We ran r²SCAN+rVV10 on chalcopyrite AgAlS2 and found that its volume is 21 Å³ per atom. Experiment gives it a volume of 20.80 Å³/atom (diffraction).
When BeAl2O4 in Pnma is calculated with PET-OMat (a learned potential that was trained on PBE), at its own relaxed structure and not DFT's, the volume is 8 Å³ per atom. As measured, it has a volume of 8.14 Å³/atom (diffraction).
We ran HSEsol on lead chlorapatite (Pb5(PO4)3Cl) and found that its volume is 15 Å³ per atom. Experiment gives it a volume of 15.09 Å³/atom (diffraction).
We ran vdW-DF2 on Ag2MoI4O14 in C2/c and found that its volume is 16 Å³ per atom. When it is measured, the volume is 14.80 Å³/atom (293 K, diffraction).
When wurtzite AlN in P63mc is calculated with HSE06, the volume is 10 Å³ per atom. Experimentally, it has a volume of 10.43 Å³/atom (diffraction).
When cobalt boride (Co2B) in I4/mcm is calculated with optB86b-vdW, the volume is 9 Å³ per atom. Experimentally, Co2B (I4/mcm) has a volume of 8.85 Å³/atom (diffraction).
When antifluorite Na2S in Fm-3m is calculated with RPBE, the volume is 25 Å³ per atom. Measurements on it find a volume of 23.39 Å³/atom (diffraction).
When SrHfO3 in Pnma is calculated with revPBE, the volume is 14 Å³ per atom.
When CaB3O3(OH)5·4H2O in P21/c is calculated with vdW-DF3-opt2 (remark: it relaxed far from the starting structure), the volume is 8 Å³ per atom.
We ran HSE06+D3 on rock-salt TmAs in Fm-3m and found that its volume is 22 Å³ per atom. Experimentally, it has a volume of 23.28 Å³/atom (diffraction).
We ran PBEsol on cubic EuTiO3 and found that its volume is 12 Å³ per atom. In the lab, EuTiO3 (Pm-3m) shows a volume of 11.91 Å³/atom (diffraction).
We ran PBE0 on Li(H2SeO3)(HSeO3) in Pc and found that its volume is 12 Å³ per atom. Experiment gives it a volume of 10.82 Å³/atom (diffraction).
We ran revPBE+D3 on CeCo3B2 in P6/mmm and found that its volume is 11 Å³ per atom. Experiment gives CeCo3B2 (P6/mmm) a volume of 11.23 Å³/atom (diffraction).
When cerium nickel carbide (CeNiC2) in Amm2 is calculated with HSEsol, the volume is 13 Å³ per atom.
We ran revTPSS on Bi7O5F11 in C2 and found that its volume is 15 Å³ per atom. Measurements on Bi7O5F11 (C2) find a volume of 14.85 Å³/atom (293 K, diffraction).
When Cr3Si-type Mo3Al is calculated with PET-MAD (a learned potential that was trained on r²SCAN), at its own relaxed structure and not DFT's, the volume is 15 Å³ per atom.
When otavite (CdCO3) is calculated with r²SCANh, the volume is 11 Å³ per atom. Measurements on it find a volume of 11.39 Å³/atom (diffraction).
When FeSb2O4 in P42/mbc is calculated with PBE+U, the volume is 17 Å³ per atom. In experiments on FeSb2O4 (P42/mbc), the volume is 15.60 Å³/atom (diffraction).
We ran HSEsol on skutterudite CoAs3 and found that its volume is 17 Å³ per atom. Experiment gives it a volume of 17.20 Å³/atom (diffraction).
We ran revPBE+D3 on Ca3Cr2Si3O12 in Ia-3d and found that its volume is 11 Å³ per atom. In experiments on it, the volume is 10.79 Å³/atom (diffraction).
When orthoferrite SmFeO3 is calculated with rev-vdW-DF2, the volume is 12 Å³ per atom. Experimentally, it has a volume of 11.63 Å³/atom (diffraction).
We ran PET-MAD (a learned potential that was trained on r²SCAN), at its own relaxed structure and not DFT's on intermetallic YRh2 in Fd-3m and found that its volume is 18 Å³ per atom. In the lab, it shows a volume of 17.56 Å³/atom (diffraction).
We ran LDA on gadolinium boride (GdB6) in Pm-3m and found that its volume is 10 Å³ per atom. In experiments on it, the volume is 9.93 Å³/atom (diffraction).
We ran BEEF-vdW on CdSb in Pbca and found that its volume is 31 Å³ per atom. Experimentally, it has a volume of 28.46 Å³/atom (diffraction).